First-principles data

According to PBE+U, YCr4Mn3O12 (Im-3) has an average volume per atom of 10.5 Å3/atom. At the PET-OMAD-S (machine-learned potential) level, K3Ag3Bi2 (P-6m2) shows an average volume per atom of 30.3 Å3/atom. According to PW91, LiReSbBi (I4/mmm) has an average volume per atom of 22.6 Å3/atom. According to PET-OMAD-S (machine-learned potential), HfNbO4 (Pmmn) has an average volume per atom of 10.6 Å3/atom. According to r²SCAN+D3(BJ), HfZrCl8 (P2) (ε_biax = -0.75% in the (001) plane) has an average volume per atom of 26.7 Å3/atom. According to PBEsol, double perovskite Ba2CoMoO6 (at p = 10 GPa) has an average volume per atom of 12.1 Å3/atom. Experimentally, Ba2CoMoO6 (Fm-3m) at ambient pressure has a volume of 13.22 Å³/atom (diffraction). At the PET-OMAD-S (machine-learned potential) level, TaNb2VO10 (Pm) (at 4.5 GPa) shows an average volume per atom of 12.2 Å3/atom. According to r²SCAN, indium monosulfide (InS) (Pnma) has an average volume per atom of 23.4 Å3/atom. In the lab, InS (Pnma) shows a volume of 23.28 Å³/atom (diffraction). At the MACE-MPA-0 (machine-learned potential) level, CoAuAl3 (P3m1) ([0001] axis strained uniaxially by +1%) shows an average volume per atom of 15.4 Å3/atom. According to LDA, γ-ZrH (P42/mmc) (at 6 GPa) has an average volume per atom of 11.9 Å3/atom. Experimentally, ZrH (P42/mmc) at ambient pressure has a volume of 13.01 Å³/atom (diffraction). At the optB88-vdW level, InGaS2 (P-6m2) (ε_biax = +4.5% in the (0001) plane) shows an average volume per atom of 26.2 Å3/atom. According to LDA, PZT 50/50 (Pb2ZrTiO6) (P4mm) has an average volume per atom of 13.2 Å3/atom. According to PBE, Sn6SSe2Te3 (C2) has an average volume per atom of 30.2 Å3/atom. At the RPBE level, InBiFe2O6 (R3) shows an average volume per atom of 12.6 Å3/atom. At the PBEsol level, B2 ZrRh shows an average volume per atom of 17.2 Å3/atom. Measurements on ZrRh (Pm-3m) find a volume of 17.89 Å³/atom (diffraction). At the LDA level, TaNbO5 (Pm) ([001] axis strained uniaxially by +2%) shows an average volume per atom of 13.3 Å3/atom. According to PBEsol, In3Ga5N8 (P3m1) has an average volume per atom of 12.9 Å3/atom. At the MACE-MPA-0+D3(BJ) (machine-learned potential) level, aluminum thiophosphate (AlPS4) (I222) (remark: doubtful: it relaxed to a cell whose proportions differ from the given one's by over 8%) shows an average volume per atom of 24.1 Å3/atom. In the lab, AlPS4 (P222) shows a volume of 23.99 Å³/atom (diffraction). At the RPBE level, In4AsP3 (P-43m) shows an average volume per atom of 28.3 Å3/atom. According to optB88-vdW, In8P7As (R3) has an average volume per atom of 24.9 Å3/atom. At the PET-OMat-S (machine-learned potential) level, Mn2Fe2CoNi3 (P4mm) (ε_biax = -1.5% in the (001) plane) shows an average volume per atom of 10.9 Å3/atom. At the r²SCAN+rVV10 level, rock salt boron nitride shows an average volume per atom of 5.3 Å3/atom. Measurements on BN (F-43m) find a volume of 5.91 Å³/atom (diffraction). At the MACE-MPA-0 (machine-learned potential) level, VRuSi (F-43m) shows an average volume per atom of 15.9 Å3/atom. At the MACE-MPA-0 (machine-learned potential) level, Cs2RbInF6 (Fm-3m) shows an average volume per atom of 22.4 Å3/atom.